First-principles data

ordered Sn0.2Si0.3Ge0.5 (R3m, rhombohedral), [1-100] axis strained uniaxially by -4.5% by GGA-PBE -> density of states within about 0.2 eV of the Fermi level 0.091 states/eV per atom, energy relative to the unstrained cell 14.46 meV/atom, uniaxial stress, positive in tension -3.949 GPa
ScAlTe2H2 (Pmm2), at 4 GPa by GGA-PBE -> theoretical band gap 0.00 eV
Cu (Fm-3m) by GGA-PBE -> volume 12.1 Å³/atom; vs observed: volume 11.49 Å³/atom (180 K, diffraction)
Ti3Mn3Sn2 (P-6m2, hexagonal), [0001] axis strained uniaxially by +1% by GGA-PBE (remark: doubtful) -> lattice constant a 5.806 Å, lattice constant c 4.541 Å, density 6.838 g/cm³, mean distance to the nearest neighbour 2.789 Å, shortest distance from Ti to its first shell of neighbours 2.748 Å, longest distance from Ti to its first shell of neighbours 3.058 Å
LiNiO6I (P312, trigonal) by PW91 -> theoretical smallest direct gap 1.227 eV
ordered Sn0.4Ge0.2Si0.4 (R3m, rhombohedral), biaxially strained by -1% in the (0001) plane by GGA-PBEsol -> density of states within about 0.2 eV of the Fermi level 0.047 states/eV per atom, energy relative to the unstrained cell 2.486 meV/atom, mean in-plane stress, positive in tension -1.458 GPa
TiCo2PtSi4 (Pm, monoclinic), [100] axis strained uniaxially by -2% by GGA-PBE -> volume 13.7 Å³/atom
CoSi2 (P6/mmm, hexagonal) by WC -> density of states within about 0.2 eV of the Fermi level 1.011 states/eV per atom
Sr3Bi2O8 (R-3m), on the lattice of Sr3V2O8 by PET-MAD-S 1.6 (machine-learned potential) -> elastic constant C11 136.8 GPa, elastic constant C12 171.5 GPa, elastic constant C13 141.2 GPa, elastic constant C33 368.5 GPa, elastic constant C44 -333.4 GPa
ordered Mg0.25Cd0.25Zn0.5O (Amm2, orthorhombic), biaxially strained by -2.4% in the (001) plane by GGA-PBE -> volume 13.7 Å³/atom
IrSnO4 (Cmmm, orthorhombic), biaxially strained by +2% in the (100) plane by GGA-PBE -> net moment 0.09 μB/atom
C, two-dimensional crystal, uniaxial strain of -3% parallel to the shortest primitive vector by GGA-PBE (remark: doubtful) -> work function 4.12 eV
α-B (R-3m, rhombohedral), ε = +3% along [1-100], all other strain components zero by GGA-PBEsol -> mean distance to the nearest neighbour 1.728 Å, shortest distance from B to its first shell of neighbours 1.673 Å, longest distance from B to its first shell of neighbours 2.071 Å
21R-SiC (R3m, rhombohedral), [1-100] axis strained uniaxially by -1% by GGA-PBEsol -> mean transverse strain 0.157 %
hexagonal HfB2, ε = +1.6% along [0001], all other strain components zero by LDA -> density of states within about 0.2 eV of the Fermi level 0.098 states/eV per atom, energy relative to the unstrained cell 3.070 meV/atom, uniaxial stress, positive in tension 7.578 GPa
Cs2S3 (Cmc21, orthorhombic), biaxially strained by +2% in the (010) plane, cell otherwise fixed by GGA-PBEsol -> mean distance to the nearest neighbour 2.612 Å, shortest distance from S to its first shell of neighbours 2.091 Å, longest distance from S to its first shell of neighbours 2.091 Å
δ3-MoN, [1-100] axis strained uniaxially by -2% by PET-MAD-S 1.6 (machine-learned potential) (remark: doubtful: the cells may differ in a second way, such as a distortion that only some of them made, so their differences needn't come from the stated change) -> energy relative to the unstrained cell -6.039 meV/atom, uniaxial stress, positive in tension -5.745 GPa
Zr3S2Se4 (P-3m1, trigonal) by rev-vdW-DF2 (remark: doubtful: it includes the strain energy of another functional's geometry) -> energy of formation -1.50 eV/atom
In2Ga3AlAs6 (P1, triclinic), biaxially strained by -1.2% in the (001) plane by GGA-PBEsol (remark: doubtful: it relaxed to a cell whose proportions differ from the given one's by over 8%) -> hole mass (harmonic mean over directions) 0.065 m_e, energy relative to the unstrained cell 3.400 meV/atom, mean in-plane stress, positive in tension -1.817 GPa
Co2Sn (P63/mmc, hexagonal), P = 6 GPa by r²SCAN -> net moment 0.70 μB/atom; vs observed: Co2Sn (P63/mmc) at ambient pressure: saturation moment per atom 0.2667 μB (polycrystal, 10 K, magnetometry)
AlB7N8 (P-6m2, hexagonal) by HSE06@PBE -> theoretical smallest direct gap 5.351 eV
Al4HfZrC5 (R3m, rhombohedral) by r2SCAN+rVV10 -> density of states within about 0.4 eV of the Fermi level 0.146 states/eV per atom
ordered Mo0.5W0.5N (P3m1, trigonal) by r²SCAN -> density 12.52 g/cm³, mean distance to the nearest neighbour 2.167 Å, lattice constant a 2.862 Å, lattice constant c 17.27 Å
Pb5C4Ge (R3m, rhombohedral), P = 2 GPa by PW91 -> volume 21.8 Å³/atom